Simulation summary

1. tetragonal BaTiO3 in P4mm: RPBE formation energy -2.91 eV per atom; vs observed: formation enthalpy -1653 kJ/mol (298 K)
2. Yb2Ti2O7 in Fd-3m: vdW-DF2 formation energy -3.38 eV per atom
3. half-Heusler lithium zinc nitride: PBE0 formation energy -0.31 eV per atom; vs observed: formation enthalpy -137 kJ/mol (powder, high-temperature oxide melt drop solution calorimetry)
4. bismite (bismuth oxide): B3LYP formation energy -1.18 eV per atom; vs observed: formation enthalpy -137.8 kcal/mol, or -1.195 eV/atom